Crystal	Symmetry	Case	experiment	Theory	Remark	Result
LaGaSi2	P-3m1	-	-	HSE06	-	incompressibility 77 GPa
InGaAl3P5	R3m, no. 160	-	-	r²SCAN	-	static dielectric constant 10
PtGe2	Fm-3m, no. 225	-	PtGe2 (Pnnm): volume = 17.39 Å³/atom (diffraction)	PBEsol	-	volume per atom 18 Å^3/atom
PdPtSi	F-43m, no. 216	-	-	vdW-DF3-opt2	without LO-TO splitting	maximum zone-center phonon frequency (no LO-TO splitting) 320 cm^-1
Ni5SiAs	P4/mmm, no. 123	on the lattice of Ni5GaAs	-	HSE06	-	near-Fermi-level density of states (DOS, window half-width ≈ 0.2 eV) 0.402 states/eV per atom
PNO2F6	Cmmm, no. 65	-	-	LDA	doubtful: it includes the strain energy of another functional's geometry	ΔEf -2.1 eV per atom
AgLaYAl	F-43m, no. 216	-	-	MACE-MPA-0 (machine-learned potential)	-	minimum optical phonon frequency ω_min at the Γ point (imaginary modes negative) 54.82 cm^-1
ZrSnO4	I-4m2, no. 119	+2.4% biaxial strain in the (001) plane	-	rigid-ion Morse (force field)	-	minimum optical phonon frequency ω_min at the Γ point (imaginary modes negative) 176.5 cm^-1
Pb2Sn2SSe3	Pmm2	-1.5% uniaxial strain along [010]	-	PET-OMat-S (machine-learned potential)	-	minimum optical phonon frequency ω_min at the Γ point (imaginary modes negative) -78.96 cm^-1
HfTiTe4	P2/m, no. 10	at 1.5 GPa	-	BEEF-vdW	-	volume per atom 29 Å^3/atom
InSbTeSSe	Pm	-	-	optB88-vdW	-	ΔEf -0.2 eV per atom
Ir2PdZn3	P4/mmm, no. 123	-	-	r²SCAN	-	volume per atom 14 Å^3/atom
KHI2	I4/mcm	-	-	r²SCAN+D3(BJ)-ATM	-	static dielectric constant 9
Be3ZnSeTe3	R3m, no. 160	-	-	HSEsol	-	theoretical energy band gap 2.2 eV
LaPdSn	P6_3/mmc, no. 194	-	-	r²SCAN	-	minimum optical phonon frequency ω_min at the Γ point (imaginary modes negative) 31.12 cm^-1
CsNa2Bi	R-3m, no. 166	-	-	r²SCAN	-	ΔEf -0.5 eV per atom
HfCo3Al2	P4/mmm, no. 123	-	-	PBEsol	without LO-TO splitting	maximum zone-center phonon frequency (no LO-TO splitting) 384 cm^-1
RuRh2Pd	P4/mmm, no. 123	-	-	r²SCAN	-	room-temperature resistivity 10 uOhm cm
InGa4P2As3	R3m, no. 160	+2.4% biaxial strain in the (0001) plane	-	r²SCAN+rVV10+SOC	-	strain energy per atom 13.19 meV/atom; average in-plane stress (σxx + σyy)/2 (tensile > 0) 3.740 GPa
Cs2KRhF6	Fm-3m, no. 225	-	-	r²SCAN	-	theoretical Eg (direct) 2.755 eV
NbPtGa	F-43m, no. 216	-	-	SCAN	doubtful	hole effective mass mh* harmonically averaged over directions 0.360 m0
ZrTi2Ni3Si3	P3m1	-	-	r²SCAN	-	a 3.974 Å; c-axis length 9.786 Å; ρ_calc 5.550 g/cc; mean NN distance 2.391 Å; shortest center-to-vertex distance in the Zr coordination polyhedron 2.473 Å; longest Zr bond length in the first coordination shell 2.533 Å
hexagonal CdS	-	-2.25% uniaxial strain along [1-100]	-	PBEsol	-	strain energy per atom 2.030 meV/atom; uniaxial stress σ (positive in tension) -1.091 GPa
Cs2CaTe2	Ibam	-	-	PBEsol	-	S-wave velocity of the polycrystalline material 1.067 km s⁻¹; Debye temperature (elastic) 98.25 K
NaLiTe	F-43m	-	-	SevenNet-0 (machine-learned potential)	without LO-TO splitting	maximum zone-center phonon frequency (no LO-TO splitting) 199 cm^-1
hcp Ag	-	+2.25% shear strain between [11-20] and [0001]	-	LDA	-	near-Fermi-level density of states (DOS, window half-width ≈ 0.2 eV) 0.276 states/eV per atom; average electron speed at the Fermi level 13.41 10⁵ m/s; strain energy per atom 0.348 meV/atom; shear stress 0.575 GPa
Mg3Zn3S2Se2Te2	P1, no. 1	-	-	PBEsol	-	volume per atom 25 Å^3/atom
fluorite CdF2	-	-2.25% uniaxial strain along [111]	-	PBEsol	-	minimum optical phonon frequency ω_min at the Γ point (imaginary modes negative) 209.3 cm^-1
rhombohedral WS2	-	+3% biaxial strain in the (0001) plane	-	GFN1-xTB (tight binding)	doubtful: it relaxed to a cell whose proportions differ from the given one's by over 8%	strain energy per atom 21.70 meV/atom; average in-plane stress (σxx + σyy)/2 (tensile > 0) 6.527 GPa
zinc-blende InSb	F-43m	+3.6% uniaxial strain along [110]	-	LDA	-	strain energy per atom 7.384 meV/atom; uniaxial stress σ (positive in tension) 1.991 GPa
Au2In2PbSb	R3m, no. 160	-	-	r²SCAN	-	ΔEf -0.1 eV per atom
InAlSb2	P4/mmm, no. 123	-	-	optB88-vdW	-	near-Fermi-level density of states (DOS, window half-width ≈ 0.2 eV) 0.662 states/eV per atom